Crystal, Symmetry, System, Theory, Remark, Total magnetic moment per atom [Bohr magnetons per atom], observed
delafossite AgCrO2, -, -, PBEsol, not the ground state, 0.75, -
Mn2SbPb, P-6m2, -, PBE, -, 1.61, -
Ir-Ag-Ni compound Ir6AgNi, P-6m2, -, revTPSS, -, 0.39, -
VTe2 (vanadium telluride), -, two-dimensional structure, revPBE, doubtful, 0.43, -
KGdSn2O6 (potassium gadolinium tin oxide), P4/mmm, -, WC, -, 0.70, -
Au-Ni-In compound AuNi9In2, Cmmm, at 6 GPa, LDA, -, 0.17, -
VAlO3, R32, -, r2SCAN, -, 0.40, -
Mn2FeTe3, R-3c, -, r2SCAN+rVV10, -, 1.63, -
Fe2SeTe, P4/nmm, +3% uniaxial deformation along [110], revPBE, -, 1.02, -
CuMn2AsSe4, Cm, +1% equibiaxial strain in (001), PBEsol, -, 0.00, -
CoNiO2 (cobalt nickel oxide), P2/m, "(010) in-plane biaxial strain of -3%, no out-of-plane cell relaxation", PBE, -, 0.00, -
VNbO4, Pmma, spins alternating (010) planes, HSE06, -, 0.00, -
V-Mn-Sn compound V3Mn3Sn2, P-6m2, "(0001) in-plane biaxial strain of +1.6%, no out-of-plane cell relaxation", SCAN, doubtful, 0.68, -
Ba3V2Si4O14, C2, -, r2SCAN, -, 0.17, -
Na6TiCrO7, Pc, -, PBE+U, -, 0.13, -
BiFeO3, R3c, -1% biaxial strain in the (10-10) plane, r2SCAN, -, 0.84, "BiFeO3 (perovskite): saturation moment per atom = 0.01 μB (in a saturating field, 5 K, weak ferromagnetism of canted antiferromagnet, epitaxial film, SQUID magnetometry)"
Mn-Co-Ga compound MnCo2Ga, Fm-3m, lattice parameters set to MnCo2Sb values, r2SCAN, -, 1.45, "unstrained MnCo2Ga (cubic Heusler, Fm-3m): saturation moment per atom = 1 μB"
stannite Cu2MnSnS4, I-42m, -1.5% equibiaxial strain in (100), PBE, -, 0.61, "unstrained Cu2MnSnS4 (I-42m): saturation moment per atom = 0.5875 μB (in a saturating field, 1.4 K, vibrating-sample magnetometry)"
La3TiAl2O9, Cmmm, -0.8% biaxial strain in the (001) plane, r2SCAN, -, 0.06, -
Li3Ga3VO8 (lithium gallium vanadium oxide), C2/m, -, r2SCAN, -, 0.07, -
MgNi3O4, R-3m, at 6 GPa, PBEsol, -, 0.00, -
CaLa2FeO6 (calcium lanthanum iron oxide), R-3, +1% uniaxial deformation along [0001], PBE+U, -, 0.40, -
Cs4Cu3NiF12 (cesium copper nickel fluoride), Im-3m, -, PBE+U, -, 0.05, -
Re2SeTe3, P3m1, -, LDA, -, 0.00, -